DFT results

* Rb3Li3ZnCd2S6 (F222, orthorhombic): DFT (r2SCAN) average volume per atom 23 A^3/atom
* α-ruthenium tetraphosphide (P2_1/c, monoclinic), (010)-oriented surface, 9.3 Å slab: GW (G0W0@r2SCAN) calculated smallest direct gap 0.960 eV; vs measured: bulk RuP4 (r, CdP4 type, P21/c): band gap 0.38 eV (powder, 300 to 500 K, thermal gap, twice the resistivity activation energy, resistivity vs temperature)
* Ta3Mo8 (C2/m, monoclinic): DFT (PBEsol) average volume per atom 16 A^3/atom
* L12 Ag3In, Li on the In site, on 1 of 8 sublattice sites: r2SCAN+rVV10+SOC near-Fermi-level density of states (DOS, window half-width ≈ 0.4 eV) 0.274 states/eV per atom
* ordered In0.375Ga0.5Al0.125N (Pm, monoclinic), neutral Al on the Ga site (site 2 of 4), periodic cell with 32 atoms: hybrid DFT (HSE06) calculated largest eigenvalue gap in the neighborhood of the Fermi level 1.988 eV, calculated energy separation between the highest filled and lowest empty states 1.988 eV
* Zr6NO (R-3), S substituting for N, 1 in 4: SevenNet-0 (machine-learned potential) energy of substitution 1.0 eV
* α-plumbous oxide (P4/nmm, tetragonal), Ir on the Pb site, on 1 of 16 sublattice sites: DD-r2SCANH (remark: doubtful: differences from other cells or methods may come from unequal k-meshes, smearings or other settings) highest spin magnetic moment among all atomic sites 0.669 μB
* SmBi2O4Cl (P4/mmm, tetragonal), S on the Cl site, on 1 of 4 sublattice sites: hybrid DFT (HSE06) (remark: doubtful: the cells may be in different spin or electronic states, so their differences needn't come from the stated change) near-Fermi-level density of states (DOS, window half-width ≈ 0.4 eV) 0.249 states/eV per atom, spin polarization near the Fermi level 76.86 %
* Zr2Pt3PdSi4 (P-4m2, tetragonal): vdW-DF3-opt2 near-Fermi-level density of states (DOS, window half-width ≈ 0.4 eV) 0.422 states/eV per atom
* LiLa2AuO2Se2 (P-4m2): B1WC calculated band gap E_g 2.1 eV
* Sr2SO5 (C2): hybrid DFT (HSE06) effective mass of electrons 1.25 m_e
* W2TiVO8 (Imm2, orthorhombic), (010)-oriented surface, 10.1 Å slab: DFT (r2SCAN) magnetic moment per atom 0.2 μB/atom
* Ba2SrFe2PbO9 (P-3m1): DFT (PBEsol) magnetic moment per atom 0.5 μB/atom
* ordered BaSe0.25Te0.75 (Cmmm, orthorhombic), neutral H at an interstitial site, periodic cell with 32 atoms: DFT (r2SCAN) largest host-atom relaxation distance 0.095 Å
* ordered In0.75Ga0.25N (P-4m2, tetragonal), neutral In monovacancy (site 2 of 2), periodic cell with 32 atoms: DFT (r2SCAN) net μ_spin per cell 3 μB, highest spin magnetic moment among all atomic sites 0.621 μB
* In3As2P (Cmc2_1, orthorhombic): HSE12s calculated band gap E_g 0.8 eV; vs measured: In3As2P (alloy, F-43m): band gap 0.7 eV (0 K, transmission edge and photoluminescence)
* V6CrOsRu4 (Immm, orthorhombic): PET-OMat-S (machine-learned potential) E_f -0.3 eV per atom
* Sr4PbS5 (I4/mmm, tetragonal), O on the S site (next to 6 Sr), on 1 of 25 sublattice sites: DFT (PBEsol) energy of substitution -0.3 eV
* Ag2GaBO4 (I-4, tetragonal): hybrid DFT (HSE06) (remark: doubtful) m_h* (harmonic average over directions) 2.878 m_e
* diarsenic triselenide, two-dimensional crystal: rSCAN EA 4.5 eV
* CsCuZnSe2 (Cmme, orthorhombic), neutral interstitial Cu, pure-element reservoirs, 30-atom supercell: hybrid DFT (HSE06) (remark: doubtful: it includes the strain energy of another functional's geometry) defect formation energy 2.0 eV
* ordered In0.125Ga0.375Al0.5N (P1, triclinic), neutral interstitial In, pure-element reservoirs, 32-atom supercell: SCAN+rVV10 (remark: doubtful: it includes the strain energy of another functional's geometry) defect formation energy 9.6 eV
* RbUCuS3 (Cmcm, orthorhombic), Pb on the Cu site, on 1 of 6 sublattice sites: DFT (LDA) near-Fermi-level density of states (DOS, window half-width ≈ 0.4 eV) 1.102 states/eV per atom, spin polarization near the Fermi level 86.02 %, net μ_spin per cell 12.98 μB, highest spin magnetic moment among all atomic sites 1.846 μB
* ordered Ag2Cu2TiSe0.5S3.5 (Cm, monoclinic), intermediate pair configuration: vdW-DF3-opt1 (remark: doubtful: it includes the strain energy of another functional's geometry) E(pair) − E(isolated defects) -0.026 eV